First-principles data

| Compound | Symmetry | System | Theory | Remark | Result | measured |
|---|---|---|---|---|---|---|
| Nb₃WO₈ | C222, #21 | - | revPBE | - | D(E) averaged from about 0.4 eV below to about 0.4 eV above EF 0.236 states/eV per atom | - |
| ordered In₀.₅Ga₀.₅Se | P3m1, #156 | two-dimensional crystal, thickness of 2 layers | r²SCAN+D3(BJ) | - | conduction-band effective mass 0.16 m_0 | - |
| PbSnTe₃(11-20) surface | R3m, #160 | t_film = 6.5 Å | DFT-PBE | - | valence band maximum below the vacuum level 4.74 eV | - |
| hexagonal antiperovskite NaBa₃N(11-20) surface | - | t_film = 16.7 Å | DFT-PBEsol | - | surface energy 0.28 J m⁻² | - |
| 1T'-MoTe₂ | - | two-dimensional crystal, 1-layer slab | DFT (LDA) | - | D(E) averaged from about 0.2 eV below to about 0.2 eV above EF 0.197 states/eV per atom | - |
| ordered Hf₀.₅Ti₀.₅S₀.₅Se₁.₅ | P3m1, #156 | chlorine substitutional on selenium (Cl_Se) (site 3 of 3), 1 of 12 replaced | PET-OMAD-S (machine-learned potential) | doubtful: it includes the strain energy of another functional's geometry | energy of substitution -0.82 eV | - |
| ordered BiSbSe₁.₅Te₁.₅ | Pm, #6 | two-dimensional crystal, 1-layer slab | PBE+D3(BJ) | - | cleavage energy Ecl 0.42 J m⁻² | - |
| orthorhombic FeSe₂(010) surface | - | t_film = 14.5 Å | DFT (r2SCAN) | doubtful | valence band maximum below the vacuum level 5.05 eV | - |
| monoclinic ZrO2 | P21/c | neutral Li interstitial, 24-atom cell, Zr-rich | PET-OMat-S (machine-learned potential) | - | ΔEf 0.21 eV | - |
| NbTiO₄(100) surface | Cmmm, #65 | t_film = 13.2 Å | DFT-PBEsol | - | E_vac − EF 4.82 eV | - |
| ordered Sb₂Se₁.₅Te₁.₅ | P-1, #2 | - | DFT-PBEsol | - | cell volume per atom 28.9 Å³ per atom | - |
| ordered In₀.₅Al₀.₅N | - | thin (010)-oriented layer, about 12 Å thick, orientation given in the ordered crystal's axes, with yttrium in place of the outermost indium | DFT-PBE | - | theoretical minimum vertical band gap 0.917 eV | - |
| AlGaO3 | R3c | - | DFT (LDA) | doubtful: it includes the strain energy of another functional's geometry | ΔEf -2.83 eV/atom | - |
| BaSbCl | Cc | - | DFT-PBE | - | cell volume per atom 38.1 Å³ per atom | - |
| Li5ReO6 | C2/m | - | DFT-PBEsol | - | cell volume per atom 8.6 Å³ per atom | volume 8.70 Å³/atom (diffraction) |
| ilmenite-type MgGeO3 | R-3 | (10-11) surface, 8.2 Å film | PBE0@PBE | - | theoretical band gap 4.78 eV | bulk MgGeO3 (Pbca): optical gap 5.68 eV (polycrystal, 295 K, diffuse reflectance) |
| tetragonal InTe | I4/mcm | Pb substituting for In (4-fold site), 1 in 16 | DFT-PBE | doubtful: the moment doesn't fit the electron count, so bands are partly filled on this k-mesh | theoretical energy gap between occupied and unoccupied states 0.000 eV | - |
| Cd₂Hg₃ZnTe₆(010) surface | Cm, #8 | t_film = 20.2 Å | DFT (LDA) | - | valence band maximum below the vacuum level 5.10 eV | - |
| Ga4N3Cl3 | Cm | sheet, 1 layer | MACE-MPA-0+D3(BJ) (machine-learned potential) | - | cleavage energy Ecl 0.33 J m⁻² | - |
| ordered Hf₀.₅Zr₀.₅TiN(100) surface | Cmmm, #65 | t_film = 3.5 Å | DFT (r2SCAN) | doubtful: it includes the strain energy of another functional's geometry | surface energy 2.19 J m⁻² | - |
| GaBi | P4/nmm, #129 | - | DFT-PBEsol | - | D(E) averaged from about 0.4 eV below to about 0.4 eV above EF 0.345 states/eV per atom | - |
| ordered Ta₀.₅Nb₀.₅WO₄(010) surface | Cmm2, #35 | t_film = 3.5 Å | DFT (r2SCAN) | - | EA 5.00 eV | - |
| ordered InTe₀.₂₅S₀.₂₅Se₀.₅ | Cm, #8 | two-dimensional crystal, thickness of 2 layers | r²SCAN+rVV10 | - | theoretical minimum vertical band gap 1.373 eV | - |
| AlIr | R-3m, #166 | neutral hydrogen interstitial (Hᵢ), supercell size: 32 atoms | DFT (r2SCAN) | - | D(E) averaged from about 0.4 eV below to about 0.4 eV above EF 0.468 states/eV per atom | - |